crystal	symmetry	system	theory	remark	result	experiment
AlNbO4	P21	-	DFT (PBE)	-	density 5.066 g/cm³; mean distance to the nearest neighbour 1.914 Å; lattice constant a 4.934 Å; lattice constant b 4.756 Å; lattice constant c 5.179 Å; β of the conventional cell 97.31 °	-
Y2TaNbO8	C2	under uniaxial strain of -1.5% in the [010] direction	PW91	-	volume 12.4 Å³ per atom	-
B2AsSb	P3m1	-	DFT (PBEsol)	-	lowest optical phonon at the zone centre (negative if imaginary) 104.7 cm⁻¹	-
HfZrO4	P-4m2	+0.5% biaxial strain in the (001) plane	DFT (PBE)	-	volume 11.4 Å³ per atom	-
HfNbTi2O8	Pmmm	at 16 GPa	TPSS	-	density of states within about 0.4 eV of the Fermi level 0.356 states/eV per atom	-
MgZnSi	P-6m2	-	DFT (PBE)	-	volume 17.8 Å³ per atom	-
Zr3SiO8	P-43m	uniaxial ε_[110] = +3.6%, ε_⊥ = 0	DFT (r2SCAN)	doubtful	hole mass (harmonic mean over directions) 2.944 m_e	-
Ga3AlAs4	R3m	under uniaxial strain of +3% in the [1-100] direction	GFN1-xTB (tight binding)	-	volume 23.8 Å³ per atom	-
NaSbSeTe	R3m	-	DFT (PBE)	-	mean electron mass 0.15 electron masses	-
Mg2GaAl3O8	C2/m	-1.6% biaxial strain in the (100) plane	DFT (PBE)	-	calculated smallest direct gap 3.929 eV	-
BaTiO3	Pm-3m	using the BaTaO3 cell parameters	DFT (PBE)	-	Poisson's ratio (Hill average) 0.207; longitudinal speed of sound in a polycrystal 6.643 km/s; transverse speed of sound in a polycrystal 4.040 km/s; elastic Debye temperature 552.2 K	unstrained BaTiO3 (P4mm): Poisson's ratio 0.31 (ceramic, density 5.5 g/cm3), longitudinal speed of sound 5.5 km/s, transverse speed of sound 3.03 km/s (density 5.5 g/cm3)
Zn2VAsO7	C2/m	-	DFT (PBEsol)	doubtful	hole mass (harmonic mean over directions) 1.982 m_e	-
MgIn3	Pm-3m	-	MACE-MPA-0 (machine-learned potential)	-	longitudinal speed of sound in a polycrystal 2.828 km/s; transverse speed of sound in a polycrystal 1.222 km/s; elastic Debye temperature 140.3 K	-
σ-Ni2P2O7	P21/c	-	PBE+U	-	lattice constant a 4.517 Å; lattice constant b 10.00 Å; lattice constant c 5.267 Å; β of the conventional cell 97.50 °	a = 4.475, c = 5.212 Å (diffraction, on the paper's own axes)
ε-TaN	P-62m	under biaxial strain of +3% in the (0001) plane	DFT (PBEsol)	-	lattice constant a 5.339 Å; lattice constant c 2.860 Å; density 13.76 g/cm³; mean distance to the nearest neighbour 2.115 Å; shortest distance from N to its first shell of neighbours 2.080 Å; longest distance from N to its first shell of neighbours 2.183 Å	unstrained TaN (hexagonal, P-62m): density 14.1 g/cm³ (directly measured, not X-ray density); unstrained TaN (ε, hexagonal, P-62m): a = 5.191, c = 2.906 Å
Ag2CoBi	Fm-3m	-	DFT (PBE)	-	net moment 0.36 μB per atom	-
rock-salt HfC	-	-	DFT (PBEsol)	without LO-TO splitting	top optical phonon 452 cm⁻¹	-
WMoN2	Pmm2	+1.5% uniaxial strain along [100], other dimensions held	r2SCAN+SOC	-	density of states within about 0.2 eV of the Fermi level 0.531 states/eV per atom; mean Fermi velocity 5.209 10⁵ m/s	-
HfVTiN3	P3m1	-	DFT (PBE)	doubtful: it includes the strain energy of another functional's geometry	energy of formation -1.38 eV per atom	-
MnFeNi6	P4/mmm	under biaxial strain of -3.6% in the (001) plane	DFT (PBEsol)	-	volume 10.3 Å³ per atom	-
CdZn2S3	P3m1	-	DFT (PBE)	-	mean electron mass 0.15 electron masses	-
Ga3AsSb2	Imm2	using the In3AsSb2 cell parameters	DFT (PBE)	-	calculated band gap 0.00 eV	-
Sn2SSe	-	2D form, uniaxial strain of +1.2% parallel to the shortest primitive vector	DFT (PBE)	doubtful	electron affinity 3.45 eV	-
LiAg7	Fm-3m	-	DFT (r2SCAN)	-	bulk modulus 92 GPa	-